r²SCAN+rVV10 gives MnV2O4 (Fd-3m) (remark: not the ground state) a density of states within about 0.4 eV of the Fermi energy of 0.567 states/eV per atom, a spin polarisation in the vicinity of the Fermi level of 98.96 % and a largest on-site spin moment of 4.137 μ_B. In experiments on it, the ordered moment is 4.2 μB (for Mn, roughly, at 5 K, by neutron diffraction, on a powder).

LAK predicts that MoMnFeAl (P4mm) has a density of states within about 0.2 eV of the Fermi energy of 0.372 states/eV per atom and a Fermi velocity averaged over the Fermi surface of 2.694 10⁵ m/s.

SevenNet-l3i5 (machine-learned potential) gives CuOSc$_3$ (No. 221) a ΔH$_f$ of -1.40 eV per atom.

PET-OMAD-S (machine-learned potential) gives Br$_5$ClInLi$_2$Rb (No. 1) (at 1 GPa) a mean atomic volume of 29.2 Å³/atom.

PBEsol predicts that tetragonal intermetallic Mg₃Y₂Mn (P4/mmm) has a density of states within about 0.4 eV of the Fermi energy of 0.977 states/eV per atom, a spin polarisation in the vicinity of the Fermi level of -12.90 % and a largest on-site spin moment of 3.772 μ_B.

HSE06 predicts that S$_2$Se$_2$SnTi (No. 156) (at 2 GPa) has a calculated bandgap of 0.69 eV.

r2SCAN gives In$_2$Ni$_6$Sc$_3$Zn (No. 71) a mean atomic volume of 14.5 Å³/atom.

PBEsol predicts that Ga$_2$In$_3$N$_5$ (No. 160) has a mean atomic volume of 13.8 Å³/atom.